Computed values

crystal, space group, theory, mean atomic volume [A^3/atom], expt.
NiCdZnSn, P3m1, PBEsol, 18.6, -
GaVC₂, #156, PBEsol, 11.5, -
Sr2Pd3AuGe4, C222, r2SCAN, 20.3, -
HfTiSi₂Ge₂, #3, r2SCAN, 15.9, -
YInSc2N4, Pmm2, LDA, 12.1, -
WMoNi₄, #12, PBEsol, 12.0, -
In₂GaP₃, #44, LDA, 22.9, -
SnSiO₄, #5, PBEsol, 17.7, -
WMoS₄, #51, rev-vdW-DF2, 17.9, -
MgCdPb₂O₄, #107, rVV10, 18.3, -
MgZn₃O₄, #221, r2SCAN, 9.6, -
ScIn₃O₆, #146, PBE, 12.9, -
SnGeSe₃S, #1, PBEsol, 27.8, -
zinc-blende InP, F-43m, CHGNet 0.3.0 (machine-learned potential), 26.4, volume = 25.41 Å³/atom (diffraction)
SnGeSb4Te2S6, Cm, LDA, 24.5, -
In₂Si₂O₇, #12, PBEsol+D3(BJ), 12.0, "volume = 11.89 Å³/atom (300 K, diffraction)"
SnGeSb4S8, Cm, rev-vdW-DF2, 23.9, -
Ag₅Cl₃Br₂, #71, PBEsol, 21.2, -
PbSiC2, P3m1, PET-OMat-S (machine-learned potential), 14.4, -
Tl₃Al₂GaSe₅Te, #8, SevenNet-0+D3(BJ) (machine-learned potential), 28.4, -
NiH, #225, PBEsol, 6.2, -
Na₂ZnGeO₄, #20, PBEsol, 13.5, Na2ZnGeO4 (Pc): volume = 13.26 Å³/atom (diffraction)
HfZrSe₃Te, #6, PBE+D3(BJ), 25.5, -
Co₄NiPt₃B₄, #38, PET-OMat-S (machine-learned potential), 10.3, -
HfSSe, P21/m, PET-OMat-S+D3(BJ) (machine-learned potential), 23.1, -
half-Heusler YPtSb, -, PBEsol, 23.2, volume = 23.05 Å³/atom (diffraction)
Cd12Se9TeS2, Cm, PET-OMat-S (machine-learned potential), 29.7, -
NbTa₂Si₆, #21, SevenNet-l3i5 (machine-learned potential), 14.7, -
Ba-122 (BaFe₂As₂), -, MACE-MPA-0 (machine-learned potential), 19.6, "volume = 20.43 Å³/atom (293 K, diffraction)"
InGaNAs, #160, LDA, 18.3, -
CsKAgBiI5Br, Imm2, PBEsol, 40.9, -
AlP, C2/m, PBEsol, 21.0, -